ZrVN2 (space group P4/mmm); CHGNet 0.3.0 (machine-learned potential); mean atomic volume 10.8 Å3/atom
hexagonal TaMoS4 (space group P-6m2), (0001) biaxial strain, ε = -2%; PBE+D3(BJ); mean atomic volume 17.4 Å3/atom
trigonal InGaAlP3 (space group P3m1), (0001) biaxial strain, ε = +2%; DFT-PBEsol; mean atomic volume 22.6 Å3/atom
MgZn3O4 (space group Cm), +3% biaxial strain in the (001) plane; DFT-PBE; mean atomic volume 12.6 Å3/atom
tetragonal CrTi3ZrN5 (space group I4mm); PET-OMat-S (machine-learned potential); mean atomic volume 10.1 Å3/atom
HfTi3O8 (space group C2/m), -1% biaxial strain in the (100) plane; DFT-PBEsol; mean atomic volume 10.8 Å3/atom
CoPtB (space group Ima2); PET-OMat-S (machine-learned potential); mean atomic volume 10.7 Å3/atom
rock-salt ZrN (space group Fm-3m); DFT (LDA); mean atomic volume 11.6 Å3/atom [measured: volume = 11.99 Å³/atom (diffraction)]
zinc-blende gallium antimonide; PET-OMAD-S (machine-learned potential); mean atomic volume 28.5 Å3/atom
hexagonal NdNiPdAl3 (space group P63/mmc); SevenNet-0 (machine-learned potential); mean atomic volume 17.5 Å3/atom
cubic PbNbO3 (space group Pm-3m); DFT-PBE; mean atomic volume 13.6 Å3/atom
monoclinic HfZr3O8 (space group C2/m); DFT-PBEsol; mean atomic volume 12.6 Å3/atom
cubic zirconium silicate (ZrSiO4) (space group F-43m); DFT-PBE; mean atomic volume 23.8 Å3/atom [measured: ZrSiO4 (I41/amd): volume = 10.88 Å³/atom (diffraction)]
B19 AuCd (space group Pmma); PET-MAD-S 1.6 (machine-learned potential); mean atomic volume 18.8 Å3/atom [measured: volume = 18.27 Å³/atom (diffraction)]
SnGe3S2Se2 (space group Pm), +2.4% biaxial strain in the (001) plane; rVV10; mean atomic volume 25.4 Å3/atom
rhombohedral ScBi2GaO6 (space group R3), under uniaxial strain of -0.5% in the [0001] direction; DFT-PBEsol; mean atomic volume 12.7 Å3/atom
orthorhombic WMo (space group Cmmm), (100) biaxial strain, ε = +1%; EAM (force field); mean atomic volume 16.0 Å3/atom
Sb2V2P3Cl3 (space group Pmm2); AM05; mean atomic volume 22.0 Å3/atom
orthorhombic Pb2HfSnO6 (space group Pmm2); MACE-MPA-0 (machine-learned potential); mean atomic volume 14.4 Å3/atom
CuPt-ordered Ga2PAs, under uniaxial strain of -1% in the [11-20] direction; DFT-PBE; mean atomic volume 22.1 Å3/atom
Ag3In4Sn (space group Pm), +2% uniaxial strain along [001]; DFT (LDA); mean atomic volume 21.8 Å3/atom
trigonal Ag2InScO4 (space group P-3m1), (0001) biaxial strain, ε = +2%; DFT-PBEsol; mean atomic volume 14.5 Å3/atom
tetragonal gold (Au) (space group I4/mmm); PET-OMat-S (machine-learned potential) (remark: doubtful: it relaxed to a cell whose proportions differ from the given one's by over 8%); mean atomic volume 18.0 Å3/atom [measured: Au (Fm-3m): volume = 16.96 Å³/atom (diffraction)]
3R-gallium selenide, (0001) biaxial strain, ε = +2%; SevenNet-0+D3(BJ) (machine-learned potential); mean atomic volume 25.5 Å3/atom [measured: unstrained GaSe (P63/mmc): volume = 24.13 Å³/atom (diffraction)]